crystal & symmetry & case & functional & remark & result & experiment \\
\hline
Cu$_{2}$Cr$_{6}$B$_{4}$O$_{17}$ & Cm, no. 8 & - & r2SCAN & - & net magnetic moment μ 0.00 Bohr magnetons per atom & - \\
ordered W$_{0.5}$Mo$_{0.5}$Se$_{2}$ & - & sheet & PBE & - & mean 2D Young's modulus 109.3 N/m & - \\
ordered Sn$_{0.375}$Ge$_{0.625}$ & P3m1, no. 156 & +1% equibiaxial strain in (0001) & PBE & - & average volume per atom 29.2 Å^3/atom & - \\
Sn2Sb2O5 & P-3m1 & on the lattice of Ge2Sb2O5 & rev-vdW-DF2 & - & D(E) averaged from about 0.2 eV below to about 0.2 eV above E$_{F}$ 0.119 states/eV per atom & - \\
In4Se3S & P3m1 & - & HSE06 & - & calculated direct gap E$_{g}$,dir 0.953 eV & - \\
V$_{2}$NbW$_{2}$C$_{5}$ & R$\bar{3}$m, no. 166 & at 10 GPa & PBEsol & - & calculated band gap E$_{g}$ 0.00 eV & - \\
Hf$_{5}$SiN$_{8}$ & R$\bar{3}$m, no. 166 & at 15 GPa & HSE06@PBE & - & calculated direct gap E$_{g}$,dir 2.347 eV & - \\
SbVP$_{2}$Br$_{2}$ & P$\bar{6}$m2, no. 187 & - & LDA & - & D(E) averaged from about 0.2 eV below to about 0.2 eV above E$_{F}$ 0.574 states/eV per atom & - \\
BiSbSeTe2 & - & sheet, +1.5% biaxial strain in its plane & HSE06@PBE & doubtful & ionization potential 5.31 eV & - \\
AgCrSe2 & R3m & -3% biaxial strain in the (11-20) plane & PBE & - & average volume per atom 20.8 Å^3/atom & unstrained AgCrSe2 (R3m): volume = 20.66 Å³/atom (4 K, diffraction) \\
KSr$_{2}$AsI$_{2}$ & P$\bar{6}$m2, no. 187 & in the unit cell of RbSr$_{2}$AsI$_{2}$ & PET-OMAD-S (machine-learned potential) & - & lowest zone-center optical phonon frequency (negative if imaginary) 43.83 cm-1 & - \\
In$_{3}$GaAl$_{2}$N$_{6}$ & Cm, no. 8 & - & HSE06@PBE & - & calculated band gap E$_{g}$ 1.97 eV & - \\